First-principles data

monoclinic YScTa₂O₈ in P2, monoclinic by rSCAN (remark: doubtful) -> directional harmonic mean hole mass ⟨1/mh*⟩⁻¹ 2.622 m₀
orthorhombic PbSnO₂ in Cmc2₁, orthorhombic, 1.5 GPa by rVV10 -> V/N 18 Å³/atom
beta-Pt₂Si by r2SCAN+SOC -> DOS near EF (about ±0.2 eV) 0.201 states/eV per atom
trigonal WSnHfSe₆ in P3m1, trigonal, lattice parameters set to VSnHfSe₆ values by rev-vdW-DF2 -> average nearest-neighbor distance ⟨dNN⟩ 2.657 Å, avg. NN distance at the W site (6 neighbors) 2.609 Å
trigonal ordered Sn₀.₇₅Si₀.₂₅ in P3m1, trigonal by LDA -> calculated bandgap energy 0.0 eV
MgGeSSe in R3m by PET-OMat-S (machine-learned potential) -> G_Hill 30.70 GPa, aggregate Young's modulus Y (VRH) 77.59 GPa, elastic constant C11 103.2 GPa, elastic constant C12 38.45 GPa, elastic constant C13 30.31 GPa, elastic constant C33 89.86 GPa
face-centered cubic Cd by PBEsol+D3(BJ) (remark: doubtful) -> mean carrier speed at the Fermi energy 14.36 10⁵ m/s
orthorhombic HfTaTi₂O₈ in Pmmm, orthorhombic by vdW-DF-cx (remark: doubtful: it includes the strain energy of another functional's geometry) -> E_form -3.3 eV atom⁻¹
orthorhombic RbLaOSe in Pmm2, orthorhombic by HSEsol -> calculated minimum direct band gap 1.945 eV
rhombohedral BiSb₃Se₃Te₃ in R3m, rhombohedral, uniaxially strained by -0.8% along [100] by B3LYP -> calculated minimum direct band gap 0.953 eV
trigonal NbWS₃Se in P3m1, trigonal by PBE+D3(BJ) -> a 3.257 Å, c lattice constant 12.11 Å, crystal density 6.744 g/cc, average nearest-neighbor distance ⟨dNN⟩ 2.456 Å, shortest S–neighbor distance in the first coordination shell 2.417 Å, longest S–X distance (X = first-shell neighbor) 2.457 Å
MnFe4Ni11 in Cm, -1.2% biaxial strain in the (010) plane by MEAM (force field) -> energy difference ΔE with respect to the unstrained lattice 2.459 meV/atom, average in-plane stress (tensile positive) -2.934 GPa
orthorhombic CdBe₄STe₄ in Imm2, orthorhombic by MACE-MPA-0+D3(BJ) (machine-learned potential) -> bulk modulus B0 64 GPa
rhombohedral In₂CS in R3m, rhombohedral by LDA -> c lattice constant 19.55 Å
Ta2O5 in C2/m by PBE0 -> calculated minimum direct band gap 5.515 eV [expt.: Ta2O5 (Amm2): band gap 4.0 eV (powder, diffuse reflectance)]
MgHgZnTe3 in Cm by PBEsol -> average electron effective mass 0.07 m₀
tetragonal Mn₆ZnPbC₂ in P4/mmm, tetragonal, lattice parameters set to Mn₆ZnGaC₂ values by PBE -> DOS near EF (about ±0.2 eV) 0.713 states/eV per atom, DOS spin polarization near EF -33.68 %, largest on-site spin moment 1.413 μB
PbH2 in Pnma by PBE -> V/N 18 Å³/atom
Pt2STe, sheet, -0.5% uniaxial strain along a shortest lattice vector by PBEsol (remark: doubtful) -> workfunction 4.6 eV
orthorhombic BN in Fmm2, orthorhombic, uniaxially strained by -1% along [010] by rev-vdW-DF2 -> average electron effective mass 0.47 m₀
trigonal ordered Mg₀.₂₅Cd₀.₇₅O in P3m1, trigonal by PBE -> bulk modulus B0 95 GPa
tetragonal HfCd in P4/nmm, tetragonal by PBE -> DOS near EF (about ±0.2 eV) 0.565 states/eV per atom, mean carrier speed at the Fermi energy 4.521 10⁵ m/s, direction-averaged ωp 4.535 eV, ħω_p,ab 4.768 eV, Drude plasma energy ħω_p along the c axis 4.032 eV, ρ0λ averaged over transport directions 15.52 10⁻¹⁶ Ω m²
tetragonal TiOF₂ in P4/mmm, tetragonal, 3 GPa by LDA -> V/N 13 Å³/atom
VSe₂, nanosheet by PBEsol -> DOS near EF (about ±0.2 eV) 0.655 states/eV per atom, DOS spin polarization near EF -14.80 %, largest on-site spin moment 0.379 μB
ZrFeH2 in Cmmm by TPSS -> calculated bandgap energy 0.0 eV
Ti4PdPt3Ge4 in P-43m by GLLB-SC -> directional harmonic mean hole mass ⟨1/mh*⟩⁻¹ 0.669 m₀
trigonal VPtS₂Se₂ in P3̄m1, trigonal by PBE -> magnetic moment per atom 0.2 Bohr magnetons per atom
InVCSn in P3m1, at 0.5 GPa by MACE-MPA-0 (machine-learned potential) -> V/N 20 Å³/atom
trigonal ordered Ga₀.₇₅Al₀.₂₅P₀.₂₅Sb₀.₇₅ in P3m1, trigonal, lattice parameters set to Ga₃AlAsSb₃ values by LDA -> DOS near EF (about ±0.2 eV) 0.065 states/eV per atom
tetragonal Ir₃Ni₂Si₁₀ in I4/mmm, tetragonal by AM05 -> DOS near EF (about ±0.4 eV) 0.249 states/eV per atom
rhombohedral Ce₂SrPbO₆ in R3, rhombohedral, (112̄0) biaxial strain, ε∥ = -3%, ε⊥ = 0 by MACE-MPA-0 (machine-learned potential) -> energy difference ΔE with respect to the unstrained lattice 20.44 meV/atom, average in-plane stress (tensile positive) -7.048 GPa
chalcopyrite MgSiN₂ by PBE+D3(BJ) -> V/N 11 Å³/atom